Computed values

r2SCAN+D3(BJ) predicts that Ga2Te5 (No. 36) has an average volume per atom of 32.4 Å^3/atom.
In experiments on LiCl (Fm-3m), the volume is 17.00 Å³/atom (diffraction). DFT-PBEsol gives LiCl (P63/mmc) an average volume per atom of 19.2 Å^3/atom.
DFT-PBEsol gives GdOH (No. 129) an average volume per atom of 11.0 Å^3/atom.
vdW-DF3-opt1 predicts that Sc3Pd2Ga (P4/mmm) has an average volume per atom of 17.7 Å^3/atom.
vdW-DF-C09 predicts that Mg2ZnN2 (No. 139) (+2% strain applied along the [100] axis) has an average volume per atom of 12.2 Å^3/atom.
DFT-HSE06 predicts that Fe4SiGe3 (No. 229) has an average volume per atom of 11.1 Å^3/atom.
DFT-r2SCAN gives TiRuAl2 (No. 216) (under an applied pressure of 8 GPa) an average volume per atom of 13.7 Å^3/atom.
PET-OMAD-S (machine-learned potential) gives La4Ag3Zn (No. 123) (under an applied pressure of 8 GPa) (remark: doubtful: it relaxed to a cell whose proportions differ from the given one's by over 8%) an average volume per atom of 23.2 Å^3/atom.
r2SCAN+SOC gives BaSrMo2O8 (No. 6) (-0.8% (100) biaxial strain) an average volume per atom of 16.3 Å^3/atom.
MS-B86bl gives HfPd2P2 (No. 164) an average volume per atom of 16.2 Å^3/atom.
DFT-HSE06 gives In3Al2P3As2 (No. 44) (-1% (001) biaxial strain) an average volume per atom of 24.3 Å^3/atom.
DFT-HSE06 gives CoNi2Cu (R-3m) an average volume per atom of 11.2 Å^3/atom.
HSE06+D3(BJ) predicts that Y3H3I2ClBr3 (Cm) has an average volume per atom of 22.4 Å^3/atom.
Experimentally, unstrained NaYO2 (C2/c) has a volume of 13.62 Å³/atom (diffraction). TM gives NaYO2 (No. 194) (+2% strain applied along the [11-20] axis) an average volume per atom of 14.1 Å^3/atom.
vdW-DF-C09 gives CaAlLaGa (No. 216) an average volume per atom of 25.7 Å^3/atom.
In the lab, AlPO4 (P3121) shows a volume of 12.89 Å³/atom (diffraction). PET-OMAD-S (machine-learned potential) gives AlPO4 (I-4) an average volume per atom of 15.8 Å^3/atom.
DFT (LDA) gives TiRhAg2 (No. 139) an average volume per atom of 14.9 Å^3/atom.
SCAN+rVV10 gives W2Se3Te (No. 187) an average volume per atom of 21.7 Å^3/atom.
DFT-r2SCAN predicts that Ca2PdH4 (I4/mmm) has an average volume per atom of 12.4 Å^3/atom.
DFT-r2SCAN gives Cu3TaS2Te2 (No. 35) (under an applied pressure of 2 GPa) an average volume per atom of 22.5 Å^3/atom.
PET-OMat-S (machine-learned potential) gives TiPtZn (No. 99) an average volume per atom of 15.3 Å^3/atom.
PBEsol+D3(BJ) gives Ba2MgF6 (No. 139) an average volume per atom of 14.2 Å^3/atom.
PET-OMat-S (machine-learned potential) predicts that TiNbRu3Ga (No. 38) (+3% strain applied along the [001] axis) has an average volume per atom of 15.1 Å^3/atom.
When InAs (F-43m) is measured, the volume is 27.79 Å³/atom (diffraction). r2SCAN+D4 predicts that wurtzite InAs has an average volume per atom of 28.2 Å^3/atom.
PET-MAD-S 1.6 (machine-learned potential) gives In4Sb3P (Cm) an average volume per atom of 32.5 Å^3/atom.
DFT (LDA) predicts that Ti2AlRh (P4/mmm) has an average volume per atom of 14.4 Å^3/atom.
MACE-MPA-0 (machine-learned potential) gives Co3Zn (No. 187) an average volume per atom of 11.7 Å^3/atom.
Experiment gives NbGa3 (I4/mmm) a volume of 15.65 Å³/atom (293 K, diffraction). OFR2 gives NbGa3 (No. 139) an average volume per atom of 15.4 Å^3/atom.
LAK gives NaCaAt3 (No. 194) (under an applied pressure of 2 GPa) an average volume per atom of 43.6 Å^3/atom.
DFT-PBEsol gives Al3Ga5C2O8 (P1) an average volume per atom of 13.2 Å^3/atom.
DFT-HSE06 predicts that Sr2MnO3 (No. 71) (-0.5% strain applied along the [010] axis) has an average volume per atom of 14.8 Å^3/atom.
PET-MAD-S 1.6 (machine-learned potential) predicts that PdPt3Ag4 (No. 21) has an average volume per atom of 16.2 Å^3/atom.